First-principles data

Sb2Te3 [Pnma] was studied in PBE+D3(BJ) (remark: without LO-TO splitting), where its top optical phonon equals 166 cm-1. When Sb2Te3 (rhombohedral) is measured, the highest zone-centre phonon is 165 cm⁻¹ (A1g mode).
I2N2NbW [Cm, No. 8] was studied in DFT (LDA) (remark: without LO-TO splitting), where its top optical phonon equals 521 cm-1.
Within SevenNet-l3i5+D3(BJ) (machine-learned potential), GeMgO3 [C2/m, No. 12] (remark: without LO-TO splitting) is found to have a top optical phonon of 811 cm-1. Experimentally, GeMgO3 (R-3) has a highest zone-centre phonon of 722 cm⁻¹ (powder, Raman and infrared spectroscopy).
CdFSbSr [P4/nmm, No. 129] was studied in PET-MAD-S 1.6 (machine-learned potential) (remark: without LO-TO splitting), where its top optical phonon equals 243 cm-1.
Within DFT-PBE, Al6CuPt2 [I4/mmm, No. 139] (remark: without LO-TO splitting) is found to have a top optical phonon of 302 cm-1.
AgInSe2 [P3m1, No. 156] was studied in DFT (LDA) (remark: without LO-TO splitting), where its top optical phonon equals 222 cm-1. In experiments on AgInSe2 (I-42d), the highest zone-centre phonon is 219 cm⁻¹ (single crystal, polarised far-infrared reflectivity at room temperature).
ordered In0.6Ga0.2Al0.2As [R3m, No. 160] was studied in MACE-MPA-0 (machine-learned potential) (remark: without LO-TO splitting), where its top optical phonon equals 333 cm-1.
HfS10Sn4 [C2/m, No. 12] was studied in MACE-MPA-0+D3(BJ) (machine-learned potential) (remark: without LO-TO splitting), where its top optical phonon equals 332 cm-1.
CoFeNi [P3m1, No. 156] was studied in EAM (force field) (remark: without LO-TO splitting), where its top optical phonon equals 270 cm-1.
Within MACE-MPA-0+D3(BJ) (machine-learned potential), BiSb3Te6 [Pm, No. 6] (remark: without LO-TO splitting) is found to have a top optical phonon of 172 cm-1.
Within PBE+D3(BJ), O4Sn3Zn [Pmm2, No. 25] (remark: without LO-TO splitting) is found to have a top optical phonon of 536 cm-1.
GaLiSe2 [R3m, No. 160] was studied in DFT-PBE (remark: without LO-TO splitting), where its top optical phonon equals 407 cm-1.
Within PET-OMat-S (machine-learned potential), InGaNAs [P3m1] (remark: without LO-TO splitting) is found to have a top optical phonon of 507 cm-1.
Within MACE-MPA-0+D3(BJ) (machine-learned potential), ordered In0.75Ga0.25Se [Pm, No. 6] (remark: without LO-TO splitting) is found to have a top optical phonon of 252 cm-1.
Within SevenNet-0 (machine-learned potential), AgCuCl2 [P3m1] (remark: without LO-TO splitting) is found to have a top optical phonon of 253 cm-1.
CdHgS3Zn [Cm, No. 8] was studied in Stillinger-Weber (force field) (remark: without LO-TO splitting), where its top optical phonon equals 438 cm-1.